Crystal	Symmetry	Case	measured	Functional	Remark	Result
trigonal ordered Al0.5Ga0.5N	P3m1	-	-	MACE-MPA-0 (machine-learned potential)	-	volume per atom 11 A^3/atom
PbSnS2	R3m	on the lattice of CdSnS2	unstrained PbSnS2 (Pnma): optical gap 1.05 eV	r2SCAN	doubtful: so small a gap may close between the k-points	theoretical bandgap energy 0.0 eV
Ba2CaMnP3	Cmce	-	-	PBE	-	volume per atom 28 A^3/atom
tetragonal Mn1 O6 Sr2 Zr1	P4/mmm	-	-	PET-OMat-S (machine-learned potential)	not the ground state	volume per atom 13 A^3/atom
rhombohedral B1 In1 N2	R3m	at 1 GPa	-	PBEsol	-	unit-cell parameter a 3.042 Å; lattice parameter c 15.52 Å; density 6.152 g/cc; mean nearest-neighbour distance 1.700 Å; ⟨d⟩ from the B site to its 4 NNs 1.737 Å
monoclinic B4 Li8 Mg1 O12 Sr1	P2/m	-	-	PBE+D3(BJ)	doubtful: it includes the strain energy of another functional's geometry	formation enthalpy -2.5 eV atom⁻¹
monoclinic ordered Zr0.25Ti0.75Si0.75Ge0.25	Pm	-	-	PET-OMAD-S (machine-learned potential)	-	isotropic shear modulus μ (Hill approximation) 82.73 GPa; Hill-averaged Young's modulus 206.8 GPa; polycrystalline Poisson's ratio ν (Hill average) 0.250; isotropic aggregate VP 6.885 km s⁻¹; transverse acoustic velocity vT in polycrystalline form 3.975 km s⁻¹; Debye temperature derived from elastic moduli 526.6 K
cubic barium titanate	-	+3% biaxial strain in the (001) plane	unstrained BaTiO3 (P4mm): electron mass 6.5 m_e	PBEsol+U	-	electron band mass 0.65 m0
monoclinic Co1 Ir1 Ni2 Si4	Pm	-	-	PET-OMat-S (machine-learned potential)	-	isotropic shear modulus μ (Hill approximation) 70.75 GPa; Hill-averaged Young's modulus 187.3 GPa; polycrystalline Poisson's ratio ν (Hill average) 0.324; isotropic aggregate VP 5.871 km s⁻¹; transverse acoustic velocity vT in polycrystalline form 2.998 km s⁻¹; Debye temperature derived from elastic moduli 428.8 K
trigonal ordered In0.75Ga0.25Se	P3m1	+2% biaxial strain in the (10-10) plane, other dimensions held	-	PBE+D3(BJ)	doubtful: the gap is so narrow that the bands may be inverted	hole conductivity effective mass (directional harmonic mean) 0.115 m0
cubic ordered Rb0.5Li0.5TaO3	Fm-3m	at 5 GPa	-	AM05	-	theoretical direct gap Eg,dir 2.104 eV
trigonal Mg1 Mn1 O2	P3m1	-	-	SevenNet-0 (machine-learned potential)	-	elastic modulus C44 27.77 GPa
Hf1 Se6 Ti2	-	two-dimensional (2D) nanosheet, on the lattice of HfZr2Se6	-	PBEsol	-	conduction band minimum below the vacuum level 5.3 eV
TiNb3Ru4	P4/mmm	-	-	PBE	-	unit-cell parameter a 6.361 Å; lattice parameter c 3.083 Å; density 9.727 g/cc; mean nearest-neighbour distance 2.688 Å; minimum first-shell distance around Nb 2.728 Å; maximum distance from Nb to its first-shell neighbors 3.181 Å
orthorhombic ordered GeS0.5Se0.5	Pmn2_1	-1.5% uniaxial strain along [100], other dimensions held	unstrained GeS0.5Se0.5 (alloy, Pnma): smallest direct gap 1.38 eV (polarised absorption and photoreflectance)	GW (G₀W₀@PBE)	-	theoretical direct gap Eg,dir 1.271 eV
trigonal ordered CdSe0.5Te0.5	P3m1	-	-	HSE06@PBE	-	theoretical direct gap Eg,dir 0.862 eV
tetragonal ordered Cd0.5Zn0.5SnO2	P4mm	at 2 GPa	-	PBE+D3(BJ)	-	theoretical bandgap energy 1.1 eV
cubic F3 Rb1 Ta1	Pm-3m	-	-	PBE+rVV10L	doubtful: a missing or small moment may come from starting with too little spin, or none	density of states within about 0.4 eV of the Fermi energy 0.973 states/eV per atom
tetragonal As1 Ca1 Co2 P1	I4mm	-	-	MACE-MPA-0 (machine-learned potential)	doubtful: it relaxed to a cell whose proportions differ from the given one's by over 8%; without LO-TO splitting	highest-frequency Γ mode without LO–TO splitting 336 cm⁻¹
trigonal Ge2 O8 Si1 W1	P3m1	-	-	HSE06	-	theoretical bandgap energy 0.0 eV
trigonal ordered ZrS1.5Se0.5	P3m1	-	-	GFN1-xTB (tight binding)	doubtful: it relaxed to a cell whose proportions differ from the given one's by over 8%	elastic modulus C33 71.08 GPa; elastic modulus C44 7.32 GPa; polycrystalline Poisson's ratio ν (Hill average) 0.348
CaCdCl4	-	sheet, +1.5% uniaxial strain in its plane, at right angles to a shortest lattice vector	-	PBE	-	ΔE vs. the undeformed cell 0.401 meV/atom; uniaxial stress (tension positive) 0.330 N/m
monoclinic ordered Cd0.25Hg0.75Se0.5Te0.5	Pm	-3.6% biaxial strain in the (001) plane, other dimensions held	-	PBEsol	-	mean nearest-neighbour distance 2.631 Å; minimum first-shell distance around Te 2.690 Å; maximum distance from Te to its first-shell neighbors 2.830 Å
Ba2PbSnO6	P4/mmm	-1.5% biaxial strain in the (001) plane	-	PBEsol	-	density of states within about 0.2 eV of the Fermi energy 0.031 states/eV per atom; ΔE vs. the undeformed cell 6.569 meV/atom; mean in-plane stress (negative in compression) -4.606 GPa
spinel cobalt(II,III) oxide	-	+1.5% biaxial strain in the (001) plane	unstrained Co3O4 (cubic, Fd-3m): density 6.11 g/cm³ (298 K)	PBE	doubtful	density 6.151 g/cc; mean nearest-neighbour distance 1.893 Å; minimum first-shell distance around O 1.879 Å; maximum distance from O to its first-shell neighbors 1.940 Å; strain component in the direction normal to (001) -2.619 %
Tl3Br2I	P-6m2	+1% uniaxial strain along [0001], other dimensions held	-	HSE06@PBE	-	theoretical bandgap energy 2.3 eV
L11 PtCo	R-3m	-	PtCo (L1_0, P4/mmm): saturation moment per atom 0.95 μB (sample only partially ordered, neutron diffraction)	WC	-	net spin moment 1.1 μB/atom
HfTiN	Pmn21	-	-	PBE	-	density of states within about 0.2 eV of the Fermi energy 0.472 states/eV per atom
HfV2O6	P-3m1	-	-	PBE	-	theoretical bandgap energy 0.0 eV
CsCl-type LaMg	-	-	-	r2SCAN	without LO-TO splitting	highest-frequency Γ mode without LO–TO splitting 200 cm⁻¹
trigonal Eu1 Mn2 Sb2	P3m1	at 6 GPa	-	PBE	-	density 7.158 g/cc; mean nearest-neighbour distance 2.688 Å; ⟨d⟩ from the Eu site to its 6 NNs 3.117 Å
monoclinic Cd2 Mg1 O6 Zn3	Cm	at 10 GPa	-	HSE06@PBE	-	theoretical direct gap Eg,dir 2.214 eV